NpAlGa (#191), P6/mmm atomic arrangement with 40% mixed pairs
functional: PBEsol
a: 4.753 Å
length of lattice vector c: 11.02 Å
density ρ: 10.28 g/cm^3
mean NN distance: 2.736 Å

Rb2CoF4 (#139), +1% uniaxial deformation along [110]
functional: r2SCAN
a: 4.145 Å
length of lattice vector c: 13.59 Å
density ρ: 4.351 g/cm^3
mean NN distance: 2.256 Å
minimum first-shell distance around Rb: 2.822 Å
longest Rb–neighbour distance in the first coordination sphere: 2.950 Å
experiment: unstrained Rb2CoF4 (K2NiF4 type, I4/mmm): a = 4.135, c = 13.67 Å

C6H11NO5 (#1)
functional: r²SCAN+D3(BJ)
a: 5.391 Å
b: 5.789 Å
length of lattice vector c: 6.504 Å
density ρ: 1.616 g/cm^3
mean NN distance: 1.078 Å
minimum first-shell distance around N: 1.036 Å

TiMoN (#109), +2% uniaxial deformation along [110]
functional: r2SCAN
a: 4.261 Å
length of lattice vector c: 7.992 Å
density ρ: 7.227 g/cm^3
mean NN distance: 2.064 Å
minimum first-shell distance around Ti: 2.054 Å
longest Ti–neighbour distance in the first coordination sphere: 2.131 Å

NaInAs (#12), biaxially strained by +1% in the (001) plane
functional: PBEsol
a: 10.99 Å
b: 4.154 Å
length of lattice vector c: 7.555 Å
density ρ: 4.764 g/cm^3
mean NN distance: 2.813 Å
minimum first-shell distance around In: 2.712 Å

V3SnGe5 (C2)
functional: r2SCAN
a: 4.877 Å
b: 8.443 Å
length of lattice vector c: 6.685 Å
density ρ: 7.657 g/cm^3
mean NN distance: 2.592 Å
lattice parameter β (conventional cell): 90.12 deg

HfFeAl5 (#123)
functional: r2SCAN
a: 4.081 Å
length of lattice vector c: 6.649 Å
density ρ: 5.536 g/cm^3
mean NN distance: 2.544 Å
minimum first-shell distance around Fe: 2.408 Å
longest Fe–neighbour distance in the first coordination sphere: 2.408 Å

Cu4AlInS6 (#8), -2% uniaxial deformation along [001]
functional: r2SCAN
a: 6.504 Å
b: 11.46 Å
length of lattice vector c: 6.395 Å
density ρ: 4.324 g/cm^3
mean NN distance: 2.272 Å
minimum first-shell distance around Cu: 2.242 Å

C3H3BrN2O3 (P21/m), at 2 GPa
functional: HSE06+D3
a: 6.465 Å
b: 6.004 Å
length of lattice vector c: 6.914 Å
density ρ: 2.511 g/cm^3
mean NN distance: 1.268 Å
minimum first-shell distance around Br: 1.826 Å

Sr2Ti2Sb2OF2 (#139)
functional: r2SCAN
a: 4.106 Å
length of lattice vector c: 21.07 Å
density ρ: 5.315 g/cm^3
mean NN distance: 2.428 Å
minimum first-shell distance around F: 2.485 Å
longest F–neighbour distance in the first coordination sphere: 2.485 Å
experiment: a = 4.109 Å

PbHfS3 (#161)
functional: HSE06
a: 6.918 Å
length of lattice vector c: 17.20 Å
density ρ: 6.733 g/cm^3
mean NN distance: 2.582 Å
minimum first-shell distance around Pb: 2.951 Å
longest Pb–neighbour distance in the first coordination sphere: 2.964 Å
experiment: PbHfS3 (orthorhombic, Pnma): density = 6.84 g/cm³ (X-ray density)

V2Cr2Al5 (#71), biaxially strained by -1% in the (001) plane
functional: PBEsol
a: 3.657 Å
b: 8.032 Å
length of lattice vector c: 8.325 Å
density ρ: 4.629 g/cm^3
mean NN distance: 2.573 Å
minimum first-shell distance around V: 2.430 Å